formula; space group; case; functional; remark; result; measured
B1 hafnium monocarbide; -; (001) surface, slab thickness = 9.3 Å; WC+SOC; -; density of states within about 0.2 eV of the Fermi energy 0.179 states/eV per atom; -
ruthenium sesquioxide; C2/c; -; GFN1-xTB (tight binding); -; compression modulus 155 GPa; -
TiSnSe₄; P2/m; -; DFT (PBE); doubtful: it includes the strain energy of another functional's geometry; ΔE_f -0.65 eV atom⁻¹; -
Ga₂Al₂SbAs₃; R3m; -; PET-MAD-S 1.6 (machine-learned potential); doubtful: the cell and its end members may not have kept one structure; energy of mixing ΔE_mix (reference states: GaAlSb₂ and GaAlAs₂, both in space group R3m) 12.83 meV/atom; -
Hf₂TiN₃; P-3m1; -; DFT (PBEsol); -; "unit cell dimension a 3.134 angstrom; unit-cell parameter c 7.606 angstrom; D_calc 11.47 g/cc; mean nearest-neighbour distance 2.196 angstrom; min. internuclear distance 2.166 angstrom"; -
TiSi2O6; C2; Nb substituting for Ti, 1 in 4; PBE+U; -; "total spin moment m_s of the cell 1 μ_B; max. atomic spin moment m_s 0.680 μ_B"; -
alpha-quartz germanium oxide; -; -; MACE-MPA-0 (machine-learned potential); -; mean atomic volume 14.4 Å³/atom; volume 13.53 Å³/atom (diffraction)
Al₂SeS; -; 2D sheet; HSE06 hybrid DFT; -; valence band maximum below the vacuum level 6.49 eV; -
chromium silicon tritelluride; R-3; 2D sheet, 2-layer-thick film; DFT-LDA; -; E_vac − E_CBM 4.75 eV; -
Nb₄C₂PS; P-6m2; -; DFT (PBE); -; "density of states within about 0.2 eV of the Fermi energy 0.426 states/eV per atom; VRH shear modulus G 113.5 GPa; Young's modulus (Voigt–Reuss–Hill average) 288.0 GPa; second-order elastic constant C11 333.6 GPa; second-order elastic constant C12 100.9 GPa; second-order elastic constant C13 167.2 GPa"; -
fluorite-type cobalt disilicide; Fm-3m; -; r2SCAN meta-GGA; -; mean atomic volume 12.5 Å³/atom; volume 12.87 Å³/atom (diffraction)
alpha-germanium monoselenide; Pnma; -; PBE+rVV10L; -; calculated E_g 0.61 eV; band gap 1.2 eV (optical)
GeSb2S4; R3m; neutral Sb vacancy (site 2 of 2), 28-atom cell, from the pure elements; rev-vdW-DF2; -; defect formation energy 0.97 eV; -
η-AuSn₄; Ccce; -; PET-OMat-S (machine-learned potential); -; mean atomic volume 26.4 Å³/atom; AuSn4 (Aea2): volume 24.84 Å³/atom (diffraction)
B1 vanadium monocarbide; -; (001) surface, slab thickness = 10.3 Å; r2SCAN meta-GGA; -; "mean nearest-neighbour distance 2.013 angstrom; slab thickness between the outermost nuclei 8.394 angstrom; min. internuclear distance 1.936 angstrom"; -
CoFe; -; (010) surface slab, slab thickness ca. 8 Å, Miller indices {110} in the underlying cubic lattice, Mn substitution at the outermost Fe positions; DFT (PBE); -; total magnetic moment per atom 2.32 μB per atom; -